DFT results

HSE06 run on Cd4S3Te (R3m) finished: calculated electronic band gap = 0.7 eV
r2SCAN+rVV10 run on tetragonal As₂CoLa (P4/nmm) finished: DOS near E_F (about ±0.4 eV) = 0.580 states/eV per atom, spin polarization near E_F = 5.99 %, highest spin magnetic moment among all atomic sites = 0.816 Bohr magnetons
SOGGA11 run on orthorhombic Ga₆PSb₅ (Pmm2), Al_Ga (site 3 of 4), site fraction 1/24 (remark: doubtful: it includes the strain energy of another functional's geometry) finished: substitution energy = -0.4 eV
r²SCAN run on tetragonal CoNi₄Si₁₀(100) slab (I4/m), slab thickness = 8.5 Å finished: work function φ = 4.8 eV
rVV10 run on hexagonal C₂SiZr₃ (P6₃/mmc) finished: DOS near E_F (about ±0.4 eV) = 0.295 states/eV per atom
HSE06 run on rhombohedral AuBa₂ClO₂ (R3̄m), Se_Cl, site fraction 1/7 finished: calculated largest eigenvalue gap in the neighborhood of the Fermi level = 3.294 eV, M_tot per cell = 1 Bohr magnetons
HSE06 run on hexagonal NaO (sodium peroxide) (P6₃/mmc), (112̄0) facet, slab thickness = 3.7 Å finished: calculated electronic band gap = 2.4 eV
PET-OMat-S (machine-learned potential) run on orthorhombic ordered Zr₂.₅Ti₁.₅AuAg (Imm2) finished: cell volume per atom = 20 Å^3/atom
HISS run on orthorhombic UO₃ (uranium(VI) oxide) (P2₁2₁2₁), (100) facet, slab thickness = 10.4 Å finished: calculated direct band gap = 4.634 eV; vs experimental value: bulk UO3 (P21): band gap 2.17 eV (experimental value quoted from Idriss)
HISS run on cubic Nb (niobium metal) (Fd3̄m) finished: calculated electronic band gap = 0.0 eV; vs experimental value: Nb (phase not stated): band gap 0 eV (a metal, no gap)
PET-OMAD-S (machine-learned potential) run on orthorhombic Ge₂Si₄Sn (Imm2), V_Si⁰ (site 7 of 8), 28-atom cell, chemical potentials of the pure elements finished: formation energy E_f = 1.9 eV
BEEF-vdW run on orthorhombic CuHf₂Si₄(001) slab (Cmcm), slab thickness = 9.1 Å finished: DOS near E_F (about ±0.2 eV) = 0.448 states/eV per atom
r²SCAN run on SrZnCl4 (I41/a), (001) surface, 3.6 Å film finished: calculated electronic band gap = 5.4 eV
HSE06 run on monoclinic ordered Sn₀.₅Ge₀.₅Se (P2₁/c), 2D sheet, 2-layer slab finished: electron affinity = 3.3 eV
PBEsol run on Mn3Pt2Ni5 (Pmmm), (110) surface, 6.3 Å film finished: surface energy σ = 2.1 J/m²
HSE06 run on La2Pt4PdGa3 (C222), Ge substituting for Ga (8-fold site), 1 in 9 (remark: doubtful: the cells may differ in a second way, such as a distortion that only some of them made, so their differences needn't come from the stated change) finished: DOS near E_F (about ±0.4 eV) = 0.365 states/eV per atom
rev-vdW-DF2 run on Mg2Sc3Pd4 (P-3m1), (0001) surface, 8.7 Å film finished: work function φ = 2.7 eV
HSEsol run on tetragonal NiTa₈(110) slab (I4/mmm), slab thickness = 13.5 Å (remark: doubtful: it includes the strain energy of another functional's geometry) finished: surface energy σ = 3.0 J/m²
r²SCAN run on ScZrCoGe2 (C2/m), neutral Zr interstitial, 30-atom cell finished: DOS near E_F (about ±0.4 eV) = 0.529 states/eV per atom
r2SCAN-L run on Ca2PtAs2 (C2/m), (110) surface, 7.9 Å film (remark: doubtful: it includes the strain energy of another functional's geometry) finished: surface energy σ = 0.9 J/m²
r2SCAN+rVV10 run on monoclinic Ge₃Si₃Ta₂Ti(001) slab (C2), slab thickness = 20.0 Å finished: work function φ = 4.3 eV
SevenNet-0+D3(BJ) (machine-learned potential) run on Mg4Zn3O7 (I4/mmm) finished: bulk modulus B_0 = 161 GPa
r²SCAN run on cubic IrNi₁₆Rh₃W₄ (P4̄3m) finished: formation energy per atom = -0.1 eV per atom
PBEsol run on monoclinic Ba₂InSn (Cm) finished: DOS near E_F (about ±0.4 eV) = 0.654 states/eV per atom